Calculated properties

WC gives CdLaLuSiO₆ (#146) (in the MgLaLuSiO₆ lattice) a calculated bandgap energy of 4.28 eV. GW (G0W0@r2SCAN) gives potassium fluoroselenite (KSeO₂F) (#11) (+1.6% strain along the [100] axis, no transverse cell relaxation) a calculated bandgap energy of 7.16 eV. GGA-PBEsol gives the sodium yttrium osmium hydride NaYOsH₆ (#216) a calculated bandgap energy of 2.74 eV. HSE predicts that the Ti-Hg-Cu compound TiHg₂Cu₃ (#164) has a calculated bandgap energy of 0.00 eV. HSE gives the Ti-W compound Ti₃W₅ (#25) a calculated bandgap energy of 0.00 eV. HISS+SOC gives barium nickelate (BaNiO₃) (#186) (+1.6% strain applied along the [1-100] axis) a calculated bandgap energy of 3.70 eV. GGA-PBEsol gives B₃AlAsSb₃ (#160) a calculated bandgap energy of 0.00 eV. r²SCAN gives B8 magnesium telluride (under biaxial strain of +1.5% in the (0001) plane) a calculated bandgap energy of 1.30 eV. Experimentally, unstrained MgTe (F-43m) has a band gap of 3.6 eV.